Computed values

The point defect Ga_Cd (next to 6 Se) in Cd₃SSe₂ in No. 164 (substituted fraction x = 1/12) was studied in PBE+D3(BJ), where its mean density of states in a window of roughly ±0.4 eV centred on EF equals 0.095 states/eV per atom. Within r²SCAN, orthorhombic nickel germanide in No. 62 (remark: doubtful: it includes the strain energy of another functional's geometry) is found to have a heat of formation of -0.25 eV per atom. Within PBE+D3(BJ), the point defect Cd_In (site 1 of 4) in ordered InSe₀.₇₅S₀.₂₅ in No. 156 (substituted fraction x = 1/16) (remark: doubtful) is found to have a net spin magnetic moment per cell of 0.204 μB and a maximum spin magnetic moment on a single atom of 0.016 μB. Within DFT-LDA, the point defect Te_S in MoSSe in No. 187 (substituted fraction x = 1/8) is found to have a substitutional energy of 1.34 eV. Within GGA-PBE, ZnAlInSe₄ in No. 82 is found to have an elastic stiffness coefficient c44 of 24.68 GPa, a Γ-point frequency of the computational cell's topmost phonon branch of 346.9 cm^-1, a ΔE_mix vs. I4̄ ZnIn₂Se₄ and I4̄ ZnAl₂Se₄ of 1.879 meV atom⁻¹, a Poisson's ratio from the Hill-averaged bulk and shear moduli of 0.253, a polycrystalline P-wave velocity of 3.581 km/s and an aggregate shear-wave velocity VS of 2.059 km/s. A (11-20) film of SrGe2 (about 8 Å thick, with Na for the outermost Sr) was studied in GGA-PBE, where its calculated band gap equals 0.00 eV. Within DFT-LDA, the (112̄0) face of ordered KCl₀.₅I₀.₅ in No. 166 (4.5 Å thick film) is found to have an E_vac − E_VBM of 5.77 eV. The (100) surface of monoclinic CoGe in C2/m (5.6 Å film) was studied in DFT-LDA, where its mean density of states in a window of roughly ±0.2 eV centred on EF equals 0.820 states/eV per atom. CuInSTe in No. 160 was studied in GGA-PBEsol, where its heat of formation equals -0.29 eV per atom. BiAlO3 in C2/m was studied in GGA-PBE, where its V/N equals 13.0 Å3/atom. Within DFT-LDA, a two-dimensional crystal of NbWS₄ in No. 8 (1 monolayer) is found to have an E_vac − EF of 6.09 eV. The (001) surface of HfP in Fm-3m (15.7 Å film) was studied in DFT-LDA, where its calculated band gap equals 0.00 eV. Within GGA-PBE, the (110) face of MnCo₂Ni in No. 25 (8.2 Å thick film) is found to have an E_vac − EF of 4.72 eV. ordered Mg₀.₅Hg₀.₅I₂ in No. 11 was studied in PBEsol+D3(BJ), where its CBM effective mass equals 0.29 m_0. Within DFT-LDA, ScVGe₄ in No. 22 is found to have a mean density of states in a window of roughly ±0.2 eV centred on EF of 0.449 states/eV per atom. Within GGA-PBEsol, a neutral P-on-B antisite in BP in I-4m2 (under +1.5% of biaxial strain in the (001) plane, 32-atom cell, B-rich) (remark: doubtful: it includes the strain energy of another functional's geometry) is found to have a formation enthalpy of 3.83 eV. Within GGA-PBEsol, zinc blende cadmium sulfide is found to have a V/N of 24.8 Å3/atom. As measured, it has a volume of 24.81 Å³/atom (diffraction). Within PBE+D3(BJ), the (0001) face of β-silicon nitride (5.9 Å thick film) (remark: doubtful: it includes the strain energy of another functional's geometry) is found to have a surface energy of 2.93 J/m². In the lab, Si3N4 (phase not stated) shows a mean surface energy of 1.8 J/m² (powder, clean, not oxidised). Within MACE-MPA-0+D3(BJ) (machine-learned potential), the neutral point defect Va_Cd (site 4 of 4) in Cd₄MnS₅ in No. 8 (30-atom supercell, referenced to the pure elements) is found to have a formation enthalpy of 2.86 eV. Within revPBE, Na₂VBiO₆ in No. 146 (remark: doubtful) is found to have a harmonic mean of the directional hole effective masses of 2.120 m_0. Within GGA-PBE, ordered ZnSn₀.₅Si₀.₅N₂ in No. 7 is found to have a V/N of 12.2 Å3/atom. Within PET-OMat-S (machine-learned potential), Mn₂PdNi in No. 123 is found to have an elastic stiffness coefficient c44 of 86.55 GPa, a Poisson's ratio from the Hill-averaged bulk and shear moduli of 0.338, a polycrystalline P-wave velocity of 4.835 km/s, an aggregate shear-wave velocity VS of 2.394 km/s and a Debye temperature derived from elastic moduli of 334.7 K. The point defect Sn_Al (site 3 of 5) in ordered W₀.₅Mo₀.₅Al₅ in No. 149 (substituted fraction x = 1/30) was studied in GGA-PBEsol, where its mean density of states in a window of roughly ±0.4 eV centred on EF equals 0.205 states/eV per atom. The (11-20) surface of ZnFeTe2 in P-3m1 (4.2 Å film) was studied in GGA-PBEsol (remark: doubtful), where its mean density of states in a window of roughly ±0.2 eV centred on EF equals 1.175 states/eV per atom. The (11-20) surface of CaAgGaSb2 in P3m1 (9.1 Å film) was studied in PET-OMAD-S (machine-learned potential), where its surface energy equals 0.45 J/m². The point defect N_O (site 5 of 6) in WV₃O₈ in No. 25 (dopant: N, 6.25%) was studied in r²SCAN, where its unit-cell parameter a equals 3.896 Å, its cell length b equals 6.083 Å, its cell parameter along the c axis equals 8.433 Å, its ⟨dNN⟩ (dopant site, 3-fold coordination) equals 1.882 Å and its relative change in volume per atom equals -0.511 %. A neutral Ga vacancy in In2GaAs2Sb in Cm (30-atom cell) was studied in GGA-PBE, where its avg. 1NN radial relaxation around the defect (+ outward, − inward) equals -0.349 Å and its maximum atomic displacement in the host lattice equals 0.408 Å. La₃ScO₆ in No. 146 was studied in optB88-vdW, where its heat of formation equals -3.76 eV per atom. Within MACE-MPA-0 (machine-learned potential), Fe₂Ni₃ in No. 12 is found to have a V/N of 11.3 Å3/atom. The (100) face of ordered Na₀.₅Li₀.₅GaTe₂ in No. 82 (13.5 Å thick film) was studied in HSE06@PBE, where its CBM depth below vacuum equals 3.52 eV. InGaNAs in No. 25 ((100) biaxial strain ε∥ = -2%, ordered-cell indexing) was studied in GGA-PBEsol, where its unit-cell parameter a equals 3.625 Å, its cell length b equals 3.776 Å and its cell parameter along the c axis equals 5.344 Å. The (110) face of Au₅Ag in No. 12 (10.9 Å thick film) was studied in GGA-PBE, where its E_vac − EF equals 4.90 eV.